{"compound": "Cs2Li4LaAcAs4", "space_group": "C2/m", "method": "PBEsol", "volume per atom [Å³/atom]": 27}
{"compound": "Ga2SiTe", "space_group": "I-42d", "method": "PET-OMat-S (machine-learned potential)", "volume per atom [Å³/atom]": 27}
{"compound": "KNaLiP", "space_group": "R3m", "method": "OFR2", "volume per atom [Å³/atom]": 26}
{"compound": "ZrPtSSe3", "space_group": "P3m1", "system": "+0.75% isotropic strain within the (0001) plane", "method": "rVV10", "volume per atom [Å³/atom]": 24}
{"compound": "D1a WNi4", "method": "PET-OMAD-S (machine-learned potential)", "volume per atom [Å³/atom]": 11, "lab value": "volume = 11.67 Å³/atom (diffraction)"}
{"compound": "ScCu4In", "space_group": "F-43m", "method": "HSE06", "volume per atom [Å³/atom]": 15}
{"compound": "MoPt8", "space_group": "I4/mmm", "method": "GFN1-xTB (tight binding)", "volume per atom [Å³/atom]": 18}
{"compound": "CdGaAlSSe3", "space_group": "P1", "system": "-2% biaxial strain in the (001) plane", "method": "SevenNet-0 (machine-learned potential)", "volume per atom [Å³/atom]": 26}
{"compound": "L12 TaRh3", "system": "-1.2% uniaxial strain parallel to [001]", "method": "PET-OMAD-S (machine-learned potential)", "volume per atom [Å³/atom]": 14, "lab value": "unstrained TaRh3 (Pm-3m): volume = 14.38 Å³/atom (diffraction)"}
{"compound": "BaPdSn3", "space_group": "Fmm2", "method": "SOGGA11", "volume per atom [Å³/atom]": 28}
{"compound": "Ga3Al2P5", "space_group": "R3m", "method": "PET-OMat-S (machine-learned potential)", "volume per atom [Å³/atom]": 21}
{"compound": "Pt2CdGa2", "space_group": "P-3m1", "method": "rev-vdW-DF2", "volume per atom [Å³/atom]": 18}